Calculated properties

crystal & space group & case & experiment & functional & remark & result \\
\hline
AlAg & Pm$\bar{3}$m, No. 221 & - & AlAg (R-3m): volume 17.18 Å³/atom (diffraction) & EAM (force field) & - & volume per atom 18 A^3/atom \\
ordered Hf$_{0.5}$Zr$_{0.5}$O$_2$ & P$\bar{4}$m2, No. 115 & +0.8% equibiaxial strain in (001) & - & DFT (PBE) & - & average high-frequency dielectric constant 5.270; long-wavelength index of refraction (isotropic average) 2.296; linear birefringence (e-ray index minus o-ray index) -0.156 \\
4H-Ge & P63/mmc & +2.25% biaxial strain in the (10-10) plane & unstrained Ge (Fd-3m): volume 22.64 Å³/atom (298 K, diffraction) & GFN1-xTB (tight binding) & - & volume per atom 25 A^3/atom \\
ZrRuCo$_5$Ge$_6$ & Cmm2, No. 35 & - & - & DFT (PBE) & - & near-Fermi-level density of states (DOS, window half-width ≈ 0.4 eV) 0.751 states/eV per atom \\
RuNiAl$_2$ & P4/mmm, No. 123 & +1.6% strain applied along the [001] axis & - & DFT (PBE) & without LO-TO splitting & highest phonon wavenumber at q = 0 (without LO–TO splitting) 356 1/cm \\
Si$_2$N$_2$O (disilicon dinitride oxide) & Cmc2$_1$, No. 36 & +1.2% strain applied along the [100] axis & - & DFT-LDA & - & direction-averaged hole mass m$_h$ (harmonic mean) 2.132 mₑ; E(ε) − E(0) 1.386 meV per atom; uniaxial stress σ (positive in tension) 3.308 GPa \\
NaCu$_2$ & Fd$\bar{3}$m, No. 227 & using the NaAg$_2$ cell parameters & - & DFT (PBEsol) & - & wavenumber of the lowest-lying optical phonon at the Brillouin zone centre (negative if imaginary) 39.55 1/cm \\
K$_6$MnO$_4$ & P6$_3$mc, No. 186 & ferromagnetic (0001) sheets with alternating magnetization & - & DFT (PBEsol) & - & magnetization M 0.0 μB per atom \\
WSe$_2$ (tungsten diselenide) & - & sheet & - & HSE06@PBE & - & ionization potential (IP) 5.3 eV \\
HfWS$_2$Se$_2$ & - & sheet & - & revPBE & - & near-Fermi-level density of states (DOS, window half-width ≈ 0.2 eV) 0.572 states/eV per atom \\
MgRuSn$_4$ & I4/mcm, No. 140 & -1.2% equibiaxial strain in (001) & unstrained MgRuSn4 (I4/mcm): volume 21.21 Å³/atom (diffraction) & PET-OMat-S (machine-learned potential) & - & volume per atom 22 A^3/atom \\
RuCoNi & I4mm, No. 107 & - & - & WC & doubtful & magnetization M 0.4 μB per atom \\
HfSTe & - & sheet, +0.75% biaxial strain in its plane & - & HSE06@PBE & doubtful & E$_{vac}$ − E$_{CBM}$ 4.9 eV \\
Ag$_3$Zn$_3$CdSn & Pmm2, No. 25 & +1.6% equibiaxial strain in (100) & - & DFT (r2SCAN) & - & calculated bandgap 0.0 eV \\
PdNi & R$\bar{3}$m, No. 166 & - & - & DFT (PBEsol) & doubtful: it includes the strain energy of another functional's geometry & formation energy per atom 0.1 eV/atom \\
TlAuBi$_2$ & P4/mmm, No. 123 & - & - & DFT (PBE) & doubtful: the k-mesh, or the interpolation on it, may be too coarse & near-Fermi-level density of states (DOS, window half-width ≈ 0.2 eV) 0.539 states/eV per atom; mean magnitude of the group velocity on the Fermi surface 7.940 10⁵ m/s \\
Al4AsPSb2 & Pm & - & - & DFT (PBE) & - & volume per atom 26 A^3/atom \\
ordered Sn$_{0.0625}$Si$_{0.4375}$Ge$_{0.5}$ & P$\bar{4}$m2, No. 115 & - & - & GFN1-xTB (tight binding) & doubtful: the gap is so narrow that the bands may be inverted & direction-averaged hole mass m$_h$ (harmonic mean) 0.180 mₑ \\
Sr2RuPbO6 & I4/m & - & - & MACE-MPA-0 (machine-learned potential) & - & volume per atom 14 A^3/atom \\
CuSbCl4 & C2/m & - & - & PBE+D3(BJ) & - & volume per atom 24 A^3/atom \\
Sc$_2$GaAlO$_6$ & P$\bar{6}$m2, No. 187 & -1% equibiaxial strain in (0001) & - & DFT (PBEsol) & - & direction-averaged hole mass m$_h$ (harmonic mean) 1.141 mₑ \\
Ba2ZrTiO6 & Fm-3m & - & - & DFT (PBEsol) & - & volume per atom 14 A^3/atom \\
Si7C4Ge3 & R3m & at 1.5 GPa & - & rev-vdW-DF2 & - & volume per atom 14 A^3/atom \\
3C-silicon carbide & - & -3% strain applied along the [110] axis & unstrained SiC (3C (zinc blende), F-43m): highest zone-centre phonon 797.5 cm⁻¹ (292 K, FTIR reflectance) & SevenNet-l3i5 (machine-learned potential) & without LO-TO splitting & highest phonon wavenumber at q = 0 (without LO–TO splitting) 715 1/cm \\
TlSe-type In$_{0.5}$Ga$_{0.5}$Se & - & -1.5% equibiaxial strain in (110) & - & DFT-LDA & - & E(ε) − E(0) 2.774 meV per atom; average in-plane stress (tensile positive) -1.281 GPa \\
gamma-tin nitride & - & - & - & DFT (PBEsol) & - & volume per atom 13 A^3/atom \\
TiReS2Se2 & - & sheet & - & PBEsol+SOC & doubtful & workfunction 5.7 eV \\
PbLa$_2$ZrO$_6$ & I$\bar{4}$2m, No. 121 & - & - & DFT (PBEsol) & - & volume per atom 16 A^3/atom \\
ordered ZnS$_{0.75}$Se$_{0.25}$ & P3m1, No. 156 & 4.5 GPa & - & DFT (PBE) & - & calculated bandgap 1.9 eV \\
CaPbHf$_2$O$_6$ & P4/mmm, No. 123 & - & - & DFT (PBE) & doubtful & direction-averaged hole mass m$_h$ (harmonic mean) 1.868 mₑ \\
MgCdZn$_2$S$_4$ & P3m1, No. 156 & - & - & MACE-MPA-0 (machine-learned potential) & - & formation energy per atom -0.9 eV/atom \\
Na$_2$CaSiO$_4$ (sodium calcium orthosilicate) & I$\bar{4}$2m, No. 121 & - & - & r²SCAN+rVV10 & - & electron effective mass m* 0.47 mₑ \\